r2SCAN gives hexagonal TiIr3B4 (P6_3/m, no. 176) a formation energy from the elements of -0.5 eV/atom.
r²SCAN+rVV10 gives orthorhombic Au2IBr (Cmme, no. 67) an average volume per atom of 30 Å³ per atom.
r²SCAN+rVV10 predicts that TiSnO4 (Cmmm) has a crystallographic density D_x of 5.71 g/cc, an E_compound − E_competing phases of 22 meV atom⁻¹ and a cohesive energy of 5.94 eV/atom.
VASP (RPBE) predicts that Pt3Au/Ir(111) has a minimum energy change for swapping with a second-layer atom of 0.79 eV, an oxygen reduction overpotential of 0.512 V, a HER overpotential of 0.03 V and a dissolution potential U_diss of 1.33 V.
PBEsol gives a layer of wurtzite-phase SiC 8 micrometres thick containing 2 × 10¹⁵ dopants per cubic centimetre a formation energy relative to the binaries of 0.6 meV atom⁻¹.
r²SCAN+rVV10, averaged at 300 K predicts that BaAl2O(BO3)2 (R32) has an avg. m_h* of 6.92 m0.
r2SCAN gives a (111)-oriented Heusler Ni2TiGa surface (no spin) a surface energy σ of 2.2 J m-2.
HSE06 gives trigonal Ba2ThP2 (P-3m1, no. 164) a computed band gap E_g of 0.0 eV.
PBEsol gives Al on 3-plane AlP on Si(110) a log₁₀(midgap DOS) of 13.17 per eV and cm² and a work per unit area to separate the interface into two free surfaces of 2.05 J m-2.
r²SCAN+rVV10 predicts that a (001)-oriented orthorhombic SrMo2N3 surface (Cmmm, no. 65) (remark: perhaps lowered by a distortion) has a surface energy σ of 1.1 J m-2.
Experimentally, ThSi2 (I41/amd) has a volume of 20.35 Å³/atom (diffraction). r²SCAN+rVV10 gives ThSi2 (I41/amd) (no spin) an average volume per atom of 20 Å³ per atom.
r2SCAN predicts that MgMo2B2 (P4/mbm) has a formation energy from the elements of -0.2 eV/atom.
Our DFT code (PBEsol) predicts that HfO2: monoclinic HfO2 with 2 O added, in charge state −2, structure 3bbe27 has an energy referenced to the starting point of -0.27 eV.
r²SCAN+rVV10 gives a (010)-oriented orthorhombic RaAc2Pd2Pt surface (Cmcm, no. 63) a surface energy σ of 0.3 J m-2.
r2SCAN predicts that tetragonal Li2Ba2Ta3O10 (I4/mmm, no. 139) (no spin) has a formation energy from the elements of -3.1 eV/atom.
VASP (PBEsol) gives AuIn2 (C1) under conditions of indium richness 1 a relative surface area of {100} faces of 2.09 %, an average electronic work function (EWF) of 4.17 eV, a spread of the work function Φ of 8 meV and a mean surface stress ⟨f⟩ of 0.143 N/m.